Simulation summary

Calculations on an Ag substitutional on Ru (Ag<sub>Ru</sub>) (site 1 of 2) in ordered W<sub>0.5</sub>Mo<sub>0.5</sub>Ru<sub>3</sub> (P-6m2, no. 187) (16.7% Ag) with r2SCAN meta-GGA yield a lattice parameter a of 5.517 angstrom, a unit cell dimension c of 4.379 angstrom, a ⟨d<sub>NN</sub>⟩ (dopant site, 12-fold coordination) of 2.742 angstrom and a relative change in volume per atom of 2.210 %. Calculations on Co1 Mn1 Ni1 Pd1(110) surface (Pmm2, no. 25) (6.4 Å film) with DFT (PBEsol) yield a mean nearest-neighbor separation of 2.442 angstrom, a height difference between the highest and lowest nuclei in the film of 4.505 angstrom and a shortest interatomic distance d<sub>min</sub> of 2.369 angstrom. Calculations on a Pb substitutional on Sn (Pb<sub>Sn</sub>) in Co1 Mn1 Sn2 (Fm-3m, no. 225) (12.5% Pb) with DFT (PBEsol) (remark: not the ground state) yield a lattice parameter a of 6.384 angstrom, a ⟨d<sub>NN</sub>⟩ (dopant site, 8-fold coordination) of 2.882 angstrom and a relative change in volume per atom of 3.537 %. Calculations on a neutral Nb vacancy (V<sub>Nb</sub>) in Ge4 Mo1 Nb1 (Pmc2<sub>1</sub>, no. 26) (24-atom cell, from the pure elements) with rSCAN (remark: doubtful: it includes the strain energy of another functional's geometry) yield a defect formation energy of 3.28 eV. Calculations on C2 Si1 W1 (P6<sub>3</sub>mc, no. 186) with DFT (PBE) yield a DOS near E<sub>F</sub> (about ±0.4 eV) of 0.400 states/eV per atom. With r2SCAN meta-GGA, we obtain for Li2 N8 Pd3 S1 (R-3m, no. 166) a DOS near E<sub>F</sub> (about ±0.4 eV) of 0.554 states/eV per atom. With PBE+D3(BJ), we obtain for a 2D slab of vulcanite (CuTe) (1 layer) a work function φ of 4.34 eV. Calculations on Co2 Cu1 (I4/mmm, no. 139) with DFT (PBE) (remark: without LO-TO splitting) yield a highest phonon wavenumber at q = 0 (without LO–TO splitting) of 261 cm-1. Calculations on rock salt LiCl(110) surface (Fm-3m, no. 225) (14.3 Å film) with optB88-vdW yield a conduction band minimum below the vacuum level of 1.46 eV. Calculations on thortveitite-type Mg<sub>2</sub>As<sub>2</sub>O<sub>7</sub>(110) surface (C2/m, no. 12) (5.1 Å film) with HSE06@PBE yield an ionization potential (IP) of 9.07 eV. With DFT (PBEsol), we obtain for Al1 B2 N3(010) surface (Cc, no. 9) (8.0 Å film) an ionization potential (IP) of 5.36 eV. Calculations on neutral interstitial C (C<sub>i</sub>) in B4 Re1 Ru1 (P-6m2, no. 187) (24-atom cell) with DFT (PBEsol) yield a DOS near E<sub>F</sub> (about ±0.4 eV) of 0.234 states/eV per atom. With PBE+D3, we obtain for an In substitutional on Si (In<sub>Si</sub>) (site 3 of 4) in ordered Ba<sub>0.75</sub>Sr<sub>0.25</sub>Si<sub>2</sub> (C2/m, no. 12) (1 in 24) a DOS near E<sub>F</sub> (about ±0.4 eV) of 0.349 states/eV per atom. Calculations on a neutral Si vacancy (V<sub>Si</sub>) (site 3 of 4) in ordered Si<sub>0.5</sub>Ge<sub>0.5</sub> (P3m1, no. 156) (32-atom cell, Ge-rich) with PET-OMat-S (machine-learned potential) yield a defect formation energy of 2.63 eV. With r2SCAN+D3(BJ), we obtain for Ca substituting for Sc in Y3ScCu4 (Im-3m) (1 in 4) (remark: doubtful) a substitutional energy of 0.24 eV. With DFT (PBE), we obtain for Ca1 S1 (I4/mmm, no. 139) (under -1.5% of biaxial strain in the (001) plane) a calculated maximum bandgap in the neighbourhood of the Fermi energy of 2.312 eV and a calculated HOMO-LUMO gap of 2.312 eV. Experimentally, unstrained Ca1 S1 (Fm-3m) has a band gap of 4.41 eV. With DFT (PBE), we obtain for a neutral O vacancy (4-fold site) in Rb2Hf2O5 (P4/mmm) (36-atom cell) a mean outward displacement of first-shell atoms from the defect site of 0.096 angstrom and a maximum host-atom displacement Δr<sub>max</sub> of 0.176 angstrom. Calculations on alpha-quartz SiO<sub>2</sub>(0001) surface (P3<sub>1</sub>21, no. 152) (5.5 Å film) with HSE06+D3(BJ) yield a conduction band minimum below the vacuum level of 4.22 eV. Experiment gives SiO2 (amorphous) an electron affinity of 0.9 eV (298 K). Calculations on ordered W<sub>0.5</sub>Mo<sub>0.5</sub>C (Pmm2, no. 25) with DFT (PBEsol) yield a lattice parameter a of 2.817 angstrom, a b of 2.895 angstrom and a unit cell dimension c of 5.011 angstrom. Calculations on the (11-20) surface of InGaSbAs (R3m) (4.3 Å film) with DFT (PBEsol) yield a γ<sub>surf</sub> of 0.46 J/m^2. With PBE+D3(BJ), we obtain for tetragonal BiOI an average volume per atom of 24.3 Å³/atom. As measured, it has a volume of 24.34 Å³/atom (295 K, diffraction). With r2SCAN meta-GGA, we obtain for Li2 N2 Sn1(11-20) surface (P-3m1, no. 164) (6.5 Å film) a γ<sub>surf</sub> of 1.53 J/m^2. With WC, we obtain for neutral interstitial H (H<sub>i</sub>) in C2 Hf1 Si1 (R3m, no. 160) (28-atom cell, from the pure elements) (remark: doubtful: it includes the strain energy of another functional's geometry) a defect formation energy of 0.64 eV. Calculations on Cu2 Na2 O6 Te1 (C2/m, no. 12) with DFT (PBE) yield a maximum atom-resolved spin moment of 0.556 μB.